Computed values

Q: What does DFT (PBE) give for BaCaHf2O6 (P4/mmm)?
A: The compression modulus is 162 GPa.

Task: estimate the r2SCAN meta-GGA result for cubic germanium monosulfide (Fm3̄m, cubic).
Answer: compression modulus 68 GPa
Experiment gives GeS (alpha-SnS type, Pnma) a bulk modulus of 40.7 GPa.

Q: What does MACE-MPA-0 (machine-learned potential) give for Hg₄SSeTe₂ (P2/m, monoclinic)?
A: The compression modulus is 52 GPa.

Task: estimate the DFT (PBE) result for Mo₃N₄W (C2/m, monoclinic).
Answer: compression modulus 354 GPa

Task: estimate the PET-OMAD-S (machine-learned potential) result for Al₄GaIn₂N₇ (Imm2, orthorhombic).
Answer: compression modulus 172 GPa

Task: estimate the MACE-MPA-0 (machine-learned potential) result for antiperovskite Ca3SnO (Pm-3m).
Answer: compression modulus 61 GPa

Q: What does LAK give for CsAlO2 (Fd-3m)?
A: The compression modulus is 105 GPa.

Q: What does DFT (PBE) give for O₆PbSn₂Sr (P4/mmm, tetragonal)?
A: The compression modulus is 144 GPa.

Task: estimate the r2SCAN meta-GGA result for GeSi₄Sn (P3m1, trigonal).
Answer: compression modulus 79 GPa

Q: What does DFT (PBE) give for NbSe₈Ta (P422, tetragonal)?
A: The compression modulus is 48 GPa.

Task: estimate the PET-OMat-S (machine-learned potential) result for CN₃Ti₄ (C2/m, monoclinic).
Answer: compression modulus 262 GPa

Q: What does DFT (PBE) give for HgS₂Zn (R3m, rhombohedral)?
A: The compression modulus is 58 GPa.

Task: estimate the DFT (PBE) result for CNNbTa (P3m1, trigonal).
Answer: compression modulus 313 GPa

Q: What does PET-OMat-S (machine-learned potential) give for Mg3CdZn2S6 (P3m1)?
A: The compression modulus is 58 GPa.

Task: estimate the DFT (PBEsol) result for AlGa₂O₆Sc (R3̄, rhombohedral).
Answer: compression modulus 182 GPa

Q: What does MACE-MPA-0 (machine-learned potential) give for Ge₅SiTa₁₀ (Fmm2, orthorhombic)?
A: The compression modulus is 247 GPa.

Task: estimate the DFT (PBEsol) result for rhombohedral potassium niobate (R3m, rhombohedral).
Answer: compression modulus 133 GPa
As measured, KNbO3 (orthorhombic, Amm2) has a bulk modulus of 143 GPa (300 K, isothermal, Murnaghan fit up to 12 GPa, X-ray diffraction under pressure).

Q: What does PET-MAD-S 1.6 (machine-learned potential) give for CN₃Nb₂Sc₂ (R3̄m, rhombohedral)?
A: The compression modulus is 223 GPa.

Task: estimate the GFN1-xTB (tight binding) result for HfSi3C4 (P3m1).
Answer: compression modulus 163 GPa

Q: What does DFT-LDA give for aluminum antimonide (Pa3̄, cubic)?
A: The compression modulus is 56 GPa.
In experiments on AlSb (zincblende, F-43m), the bulk modulus is 58 GPa.

Task: estimate the PBE+D3(BJ) result for zirconium disulfide (P3̄m1, trigonal).
Answer: compression modulus 39 GPa
Measurements on it find a bulk modulus of 32.7 GPa (powder, synchrotron XRD without pressure medium).

Task: estimate the EAM (force field) result for Co₆Pt₃TaTi₂ (Pmm2, orthorhombic).
Answer: compression modulus 201 GPa

Q: What does SevenNet-l3i5 (machine-learned potential) give for Al₂GeV (P4/mmm, tetragonal)?
A: The compression modulus is 115 GPa.

Q: What does DFT-LDA give for PbSe₂Sr (R3̄m, rhombohedral)?
A: The compression modulus is 54 GPa.

Q: What does MACE-MPA-0 (machine-learned potential) give for BaHf₃O₉Sr₂ (Cmmm, orthorhombic)?
A: The compression modulus is 162 GPa.

Task: estimate the PBE+D3(BJ) result for AlBNP (P6̄m2, hexagonal).
Answer: compression modulus 87 GPa

Task: estimate the PET-OMAD-S (machine-learned potential) result for P₃Rb₃Y₂ (R3̄m, rhombohedral).
Answer: compression modulus 21 GPa

Task: estimate the MACE-MPA-0 (machine-learned potential) result for AsBCa₃O₃ (P6₃/mmc, hexagonal).
Answer: compression modulus 59 GPa

Q: What does PET-OMat-S (machine-learned potential) give for Ag₈K₃Na (P3m1, trigonal)?
A: The compression modulus is 31 GPa.

Task: estimate the DFT (PBEsol) result for Al₅GaN₆ (R3, rhombohedral).
Answer: compression modulus 200 GPa

Q: What does SevenNet-l3i5 (machine-learned potential) give for iron (Fm3̄m, cubic)?
A: The compression modulus is 123 GPa.
As measured, Fe (Im-3m) has a bulk modulus of 162 GPa (high-pressure X-ray diffraction).

Q: What does PET-OMat-S+D3(BJ) (machine-learned potential) give for InGaAlAs3 (Cm)?
A: The compression modulus is 63 GPa.